PET-OMat-S (machine-learned potential) gives γ-TiAl (space group No. 123) (remark: without LO-TO splitting) a highest Γ-point phonon frequency of 290 cm⁻¹.
LDA predicts that Nb₂As₃P (space group No. 8) (remark: doubtful: it includes the strain energy of another functional's geometry) has a formation energy of -0.65 eV atom⁻¹.
GGA-PBEsol predicts that RuCuTi₂ (space group No. 123) (using the RuCuAl₂ cell parameters) has a mean nearest-neighbor separation of 2.567 Å and a Ti-site bond length averaged over the 14 nearest neighbours of 2.742 Å.
As measured, AlSb (F-43m) at ambient pressure has a band gap of 1.6 eV (300 K). rSCAN predicts that AlSb (space group F-43m) (at 1 GPa) has a calculated electronic band gap of 1.47 eV.
When Ag (Fm-3m) is measured, the shear modulus is 30.3 GPa (fcc), the Young's modulus is 82.7 GPa (isotropic), the C11 is 124 GPa (A1, single crystal, 298 K, adiabatic) and the C12 is 93.7 GPa (single crystal, 298 K). GGA-PBEsol predicts that Ag has an electronic density of states near the Fermi level (within about 0.2 eV) of 0.263 states/eV per atom, an average Fermi velocity of 14.21 10⁵ m/s, a Voigt–Reuss–Hill shear modulus of 34.89 GPa, a Young's modulus E in the Hill approximation of 95.31 GPa, an elastic stiffness coefficient c11 of 143.2 GPa and an elastic stiffness coefficient c12 of 106.2 GPa.
EAM (force field) predicts that TiCoCu₂ (space group No. 99) (remark: doubtful: it relaxed to a cell whose proportions differ from the given one's by over 8%) has an elastic stiffness coefficient c11 of 111.1 GPa, an elastic stiffness coefficient c12 of 118.7 GPa, an elastic stiffness coefficient c13 of 102.7 GPa, an elastic stiffness coefficient c33 of 125.2 GPa and an elastic stiffness coefficient c44 of 81.18 GPa.
Experimentally, BaS (Fm-3m) has a band gap of 4.0 eV. GW (G0W0 from LDA) predicts that rock salt BaS (space group No. 225) has a calculated electronic band gap of 3.55 eV.
r²SCAN predicts that LiN₃ (space group No. 166) (remark: doubtful) has a reciprocal of the direction-averaged inverse hole effective mass of 2.017 m_e.
When TiNi2Sn (Fm-3m) at ambient pressure is measured, the volume is 14.11 Å³/atom (diffraction). PET-OMAD-S (machine-learned potential) gives full-Heusler TiNi₂Sn (pressurized to 4 GPa) a cell volume per atom of 13.4 Å3/atom.
GGA-PBEsol gives L12 Ag3Au (space group Pm-3m) a cell volume per atom of 16.7 Å3/atom.
When ZnTe (zincblende, F-43m) at ambient pressure is measured, a = 6.09 Å (300 K) and the density is 5.7 g/cm³. GGA-PBEsol gives ZnTe (pressurized to 1 GPa) a cell parameter a of 6.029 Å, a calculated density of 5.848 g cm⁻³, a mean nearest-neighbor separation of 2.611 Å, a shortest Te–neighbor distance in the first coordination shell of 2.611 Å, a first-shell Te bond distance (max.) of 2.611 Å and a ΔV/V of -1.736 %.
GFN1-xTB (tight binding) gives GeSi₃ (space group No. 156) a CBM effective mass of 0.30 m_e.
LDA gives rock salt ScAs a Hill-averaged Poisson ratio of 0.248, a longitudinal wave velocity of the polycrystalline aggregate of 5.906 km s⁻¹, an aggregate shear-wave velocity V_S of 3.421 km s⁻¹ and a Debye temperature (elastic) of 422.0 K.
GGA-PBEsol predicts that zinc blende AlP (space group No. 216) (-1% uniaxial strain parallel to [111]) has a cell volume per atom of 20.4 Å3/atom.
GGA-PBEsol gives RbN₂ (space group No. 139) a formation energy of -0.18 eV atom⁻¹.
GGA-PBEsol predicts that chalcopyrite LiGaTe₂ (pressurized to 2 GPa) has a cell volume per atom of 27.7 Å3/atom.
rev-vdW-DF2 gives ScAgSe₂ (space group No. 164) ((0001)-plane biaxial strain: -0.75%) a cell volume per atom of 21.6 Å3/atom.
GGA-PBEsol predicts that Hf₃TiN₄ (space group No. 221) has a longitudinal wave velocity of the polycrystalline aggregate of 6.588 km s⁻¹, an aggregate shear-wave velocity V_S of 3.816 km s⁻¹ and a Debye temperature (elastic) of 568.6 K.
PET-OMAD-S (machine-learned potential) predicts that Na3LiBr4 (space group Pm-3m) (remark: doubtful: the cell and its end members may not have kept one structure) has an E_mix (ref. NaBr and LiBr, both Fm-3m) of 21.51 meV/atom.
r²SCAN predicts that CSi₃ (space group No. 115) has a cell volume per atom of 14.7 Å3/atom.
GGA-PBEsol predicts that β-Li₃Sb has a reciprocal of the direction-averaged inverse hole effective mass of 0.276 m_e, a Voigt–Reuss–Hill shear modulus of 27.91 GPa, a Young's modulus E in the Hill approximation of 65.75 GPa, an elastic stiffness coefficient c11 of 48.91 GPa and an elastic stiffness coefficient c12 of 26.57 GPa.
PET-OMAD-S (machine-learned potential) predicts that zircon-type LuVO₄ has an elastic stiffness coefficient c44 of 29.58 GPa, a Hill-averaged Poisson ratio of 0.309, a longitudinal wave velocity of the polycrystalline aggregate of 5.319 km s⁻¹, an aggregate shear-wave velocity V_S of 2.794 km s⁻¹ and a Debye temperature (elastic) of 396.8 K.
PET-OMAD-S (machine-learned potential) predicts that TiSiC₂ (space group No. 115) has a cell volume per atom of 11.6 Å3/atom.
When BP (F-43m) is measured, the smallest direct gap is 4.25 eV (film, photo- and electroreflectance). HSE06@PBE predicts that wurtzite BP has a calculated minimum direct energy gap of 3.596 eV.